At the r2SCAN level, intermetallic Fe₃PtPdNi₇ in Pmmm (shear strain of +5.4% between the [010] and [001] directions) shows a mean NN distance of 2.441 Å, a smallest first-neighbour distance of palladium of 2.587 Å and a longest Pd bond length in the first coordination shell of 2.736 Å.
At the HSE06 level, MgIn2SiN4 in I-42m (+2.4% biaxial strain in the (001) plane) shows a lattice strain Δd/d0 of the (001) planes of -3.269 %.
According to r2SCAN, Sn₃Si₃C₄Ge₂ in Cm (under biaxial strain of +1.6% in the (001) plane) has a DOS within ~0.4 eV of EF of 0.106 states/eV per atom, a total energy per atom referenced to zero strain of 6.026 meV/atom and a mean in-plane normal stress in the tension-positive convention of 3.685 GPa.
At the rMS-RPBEl level, PbH₃F in Pnma (remark: doubtful: it includes the strain energy of another functional's geometry) shows a formation energy from the elements of -0.11 eV atom⁻¹.
At the r2SCAN+rVV10 level, C₆H₆Cl₆FeO₉Ru₂ in P-1 (at 1 GPa) shows a volume per atom of 14.6 Å³/atom. Measurements on C6H6Cl6FeO9Ru2 (P-1) at ambient pressure find a volume of 16.04 Å³/atom (120 K, diffraction).
According to PBEsol, HfGeN₂O in I4mm has a lowest zone-center optical phonon frequency (negative if imaginary) of 144.8 cm^-1.
According to PBEsol, chalcopyrite-type zinc germanium phosphide has a CBM effective mass of 0.35 m0.
At the r2SCAN level, D03 triiron aluminide (remark: doubtful) shows a M_orb for the most magnetic atomic species of 0.051 Bohr magnetons.